First-principles data

| Formula | Symmetry | System | Theory | Remark | Result | experiment |
|---|---|---|---|---|---|---|
| (001) rock-salt SeSn surface | - | 6.0-Å-thick slab | DFT (PBE) | - | EA 3.42 eV | SeSn (orthorhombic (GeS-type, Pnma)): electron affinity 4.03 eV ((100) face, photoemission plus optical absorption) |
| AsAu6PS6 | R3, no. 146 | - | DFT-LDA | doubtful | CBM effective mass 0.31 m₀ | - |
| ordered InTe0.25Se0.25S0.5 | Pm, no. 6 | atomically thin sheet, 1 monolayer | r2SCAN+D3(BJ) | - | calculated band gap Eg 1.79 eV | - |
| (110) rock-salt AlN surface | - | 5.7-Å-thick slab | PBE+D3(BJ) | - | surface energy γ 3.70 J/m^2 | - |
| (0001) alpha-Al2O3 surface | - | 6.6-Å-thick slab | PBEsol+D3(BJ) | doubtful: it includes the strain energy of another functional's geometry | surface energy γ 1.99 J/m^2 | Al2O3 (R-3c): mean surface energy 1 J/m² (from equilibrium with liquid nickel, sessile drop) |
| MgLa6Al | P4/mmm | neutral La vacancy (next to 2 Al, 8 La and 2 Mg), 32-atom cell | DFT (r2SCAN) | - | average DOS within approximately ±0.4 eV of the Fermi level 1.267 states/eV per atom | - |
| TiIrO4 | Cmmm | - | MACE-MPA-0 (machine-learned potential) | without LO-TO splitting | maximum zone-center phonon frequency (no LO-TO splitting) 664 cm^-1 | - |
| monoclinic GaAlO3 | C2/m | (001) surface, 22.0 Å film | HSE06@PBE | - | ionization potential (IP) 8.14 eV | - |